Simulation summary

- In4Ga4As7P (space group Pm): r2SCAN volume 25.1 Å³/atom
- Cd4 S1 Se2 Te1 (space group Cm, monoclinic): Stillinger-Weber (force field) volume 28.4 Å³/atom
- InGa4Al3Sb4As4 (space group Pm): PET-OMat-S (machine-learned potential) volume 27.5 Å³/atom
- HfTiV2O8 (space group Cm): PBEsol volume 11.8 Å³/atom
- In2GaAs2Sb (space group Imm2): SevenNet-0 (machine-learned potential) volume 29.7 Å³/atom
- chalcopyrite AgGaS$_{2}$: PET-OMat-S (machine-learned potential) volume 22.1 Å³/atom; vs lab value: volume = 21.15 Å³/atom (diffraction)
- K4 P2 Sb1 (space group Cmcm, orthorhombic): PBE+D3(BJ) volume 32.0 Å³/atom
- As1 Ga1 In2 P2 (space group Cc, monoclinic): r2SCAN+D3(BJ) volume 24.3 Å³/atom
- C2 Ge1 Si2 Sn1 (space group P3m1, trigonal): PBEsol volume 15.5 Å³/atom
- fluorite ZrO$_{2}$: rigid-ion Morse (force field) volume 11.0 Å³/atom; vs lab value: volume = 11.34 Å³/atom (diffraction)
- NiAs-type NiBi: PBEsol volume 18.9 Å³/atom
- B2 P2 Ta3 W3 (space group Amm2, orthorhombic): PBE volume 13.4 Å³/atom
- Cd4SeS3 (space group P-43m): revPBE+D3(BJ) volume 25.8 Å³/atom
- chalcopyrite CuInSe2 (space group I-42d): PBE volume 26.3 Å³/atom; vs lab value: volume = 24.29 Å³/atom (diffraction)
- O8 Si3 Ti1 (space group P3m1, trigonal): rigid-ion Morse (force field) volume 18.5 Å³/atom
- anti-CdI2-type Ti$_{2}$O: MACE-MPA-0 (machine-learned potential) volume 12.2 Å³/atom